Calculated properties

| compound | space group | system | expt. | functional | remark | result |
|---|---|---|---|---|---|---|
| Nb3Mo2Pd | #123 | - | - | GGA-PBEsol | - | bulk modulus 218 GPa |
| Ti3NbW2Al2 | I4mm | - | - | SCAN | doubtful: it includes the strain energy of another functional's geometry | mixing enthalpy with respect to P4/mmm Ti2WAl and P4/mmm Nb2WAl -18.21 meV/atom |
| Cu2SbTe | #187 | - | - | MACE-MPA-0 (machine-learned potential) | - | bulk modulus 67 GPa |
| Au3Ag2Sn | R32 | - | - | TM | - | electronic density of states near the Fermi level (within about 0.2 eV) 0.237 states/eV per atom |
| Pt3Al | Pm-3m | - | Pt3Al (P4/mbm): formation enthalpy = -280 kJ/mol (quoted from the de Boer 1988 and Pretorius 1991 compilations) | WC | - | E_f -0.7 eV atom⁻¹ |
| Na2TlBiI4Br2 | #1 | - | - | PBEsol+D3(BJ) | doubtful: it includes the strain energy of another functional's geometry | mixing enthalpy with respect to R3 Na2TlBiI6 and R3 Na2TlBiBr6 6.328 meV/atom |
| SnTiO3 | #11 | (010) plane strained biaxially by -2.4% | - | r2SCAN+rVV10 | - | cell volume per atom 14 Å³/atom |
| MgZn3S2Te2 | R3m | - | - | GGA-PBEsol | - | hole eff. mass (directional harmonic avg.) 0.245 m_0 |
| ordered Cd0.4Hg0.4Zn0.2S | #160 | (0001) plane strained biaxially by +0.75% | - | Stillinger-Weber (force field) | - | energy relative to the unstrained structure 1.118 meV/atom; average in-plane normal stress (+ tensile, − compressive) 0.991 GPa |
| CaPbF6 | Fm-3m | at 4 GPa | - | r²SCAN | - | cell volume per atom 19 Å³/atom |
| ordered Ga0.5Al0.5As0.25Sb0.75 | #8 | - | - | LDA | - | E_f -0.2 eV atom⁻¹ |
| Sc2CuIn | P4/mmm | - | - | GGA-PBEsol | - | lowest Γ-point phonon frequency excluding acoustic modes (imaginary reported as negative) 108.2 cm^-1 |
| SbTe5 | #10 | (001) plane strained biaxially by +3% | - | revTPSS | - | electronic density of states near the Fermi level (within about 0.2 eV) 0.473 states/eV per atom |
| BaO2 | Immm | - | BaO2 (I4/mmm): volume = 16.52 Å³/atom (diffraction) | r²SCAN | - | cell volume per atom 18 Å³/atom |
| BaY2O4 | Fd-3m | - | - | HSE | without LO-TO splitting | maximum zone-center phonon frequency (no LO-TO splitting) 570 cm^-1 |
| Ir3Rh | #221 | - | - | HSE | - | cell volume per atom 14 Å³/atom |
| ScOBr (scandium oxide bromide) | #129 | - | - | r²SCAN | doubtful: two programs disagree under PBEsol | c 8.636 angstrom |
| SrPd2In | #194 | - | - | HSEsol | - | cell volume per atom 23 Å³/atom |
| TaMoW2 | Fm-3m | on the lattice of TaNbW2 | - | GGA-PBEsol | - | intrinsic resistivity at 300 K 6 uOhm cm |
| LaPtSbO6 | #149 | - | - | GGA-PBEsol | - | ε(0) 14 |
| Cu2CrS4 | P-42m | +2% biaxial strain in the (001) plane, other dimensions held | - | r2SCAN+rVV10 | - | energy relative to the unstrained structure 6.468 meV/atom; average in-plane normal stress (+ tensile, − compressive) 2.499 GPa |
| Mo3HfCN3 | #99 | keeping the Ti3HfCN3 lattice | - | HISS | - | calculated band-gap energy 0.0 eV |
| SnSeTe | P-3m1 | +3% biaxial strain in the (0001) plane | - | HSE | - | calculated band-gap energy 0.0 eV |
| BN | F-43m | +3.6% uniaxial strain along [001], other dimensions held | unstrained BN (zinc blende, F-43m): highest zone-centre phonon = 1055 cm⁻¹ (UV Raman) | PBEsol+D3 | without LO-TO splitting | maximum zone-center phonon frequency (no LO-TO splitting) 1048 cm^-1 |